DFT results

Task: estimate the PBE+D3(BJ) result for a sheet of Janus PtSSe (space group P3m1) (layer number N = 1) (remark: doubtful).
Answer: conduction band minimum below the vacuum level 4.8 eV

Q: What does r2SCAN meta-GGA give for the (11-20) YScInN3 surface (space group P3m1) (10.0 Å thick film) (remark: doubtful: it includes the strain energy of another functional's geometry)?
A: The γ_surf is 2.2 J/m².

Task: estimate the optB88-vdW result for the (11-20) SrLa surface (space group P-6m2) (15.4 Å thick film).
Answer: electronic DOS in a window of about ±0.2 eV centered on the Fermi energy 1.706 states/eV per atom

Task: estimate the MACE-MPA-0 (machine-learned potential) result for ordered Ta0.5Nb0.5C (space group P-6m2).
Answer: elastic modulus C44 138.9 GPa

Task: estimate the DFT-LDA result for P incorporated on the Te sublattice in InTe (indium(II) telluride) (space group I4/mmm) (doped with 25% phosphorus and biaxially strained by +1% in the (001) plane).
Answer: lattice parameter a 4.341 angstrom, c 5.775 angstrom, average distance from the dopant site to its 6 nearest neighbors 2.942 angstrom and volumetric strain based on volume per atom -4.910 %

Task: estimate the r2SCAN meta-GGA result for a sheet of NiPS3 (nickel hexathiohypodiphosphate) (space group C2/m) (thickness of 2 layers) (remark: not the ground state).
Answer: valence band maximum below the vacuum level 5.6 eV
In the lab, NiPS3 (C2/m) shows an ionisation energy of 6.2 eV (UV photoelectron spectroscopy).

Q: What does DFT (PBEsol) give for a neutral N vacancy in rock-salt ZrN (space group Fm-3m) (54-atom cell, N-rich)?
A: The ΔEf is 3.8 eV.

Q: What does DFT (PBEsol) give for Ga substituting for Ni in PtNiAl2 (space group Pmn21) (25% Ga)?
A: The lattice parameter a is 4.138 angstrom, the cell parameter along the b axis is 5.255 angstrom, the c is 5.190 angstrom, the average distance from the dopant site to its 11 nearest neighbors is 2.721 angstrom and the volumetric strain based on volume per atom is 3.664 %.

Q: What does PBE+U give for MgCdZn2O4 (space group I-42m) (remark: doubtful: it includes the strain energy of another functional's geometry)?
A: The ΔH_mix relative to CdZnO2 (P-4m2) and MgZnO2 (P-4m2) is 0.351 meV/atom.

Q: What does HSE06@PBE give for the (11-20) surface of CdZnSSe (space group P3m1) (8.2 Å film)?
A: The theoretical Eg is 2.6 eV.
When Cd0.5Zn0.5S0.5Se0.5 (wurtzite, P63mc) is measured, the band gap is 2.45 eV (film, 300 K, optical transmission).

Task: estimate the DFT (PBE) result for the (0 0 1) rock-salt yttrium monoarsenide surface (17.5 Å thick film).
Answer: E_vac − EF 4.1 eV

Task: estimate the MACE-MPA-0 (machine-learned potential) result for InGaSc2O6 (space group R3).
Answer: elastic modulus C44 70.76 GPa, highest zone-center phonon frequency of the computed cell 617.2 cm-1, isotropic Poisson ratio (VRH) 0.309, aggregate compressional wave velocity VP 7.109 km/s, transverse wave speed cT in a polycrystalline solid 3.734 km/s and θD^el 545.9 K